Computed values

Sr3Ag4In7 (space group C2/m) by r²SCAN => electron occupation of the 4d subshell per silver atom 9.8, Ag 4d-band center vs. EF (occupied states) -5.21 eV, electron occupation of the 5s subshell per indium atom 1.3, In 5s-band center vs. EF (occupied states) -5.47 eV, electron occupation of the 5p subshell per indium atom 2.4, In 5p-band center vs. EF (occupied states) -2.54 eV
Eu₅O₇S₆V₃ (space group No. 59) by r²SCAN => atomic volume 16 A^3/atom [experimental value: volume 15.28 Å³/atom (diffraction)]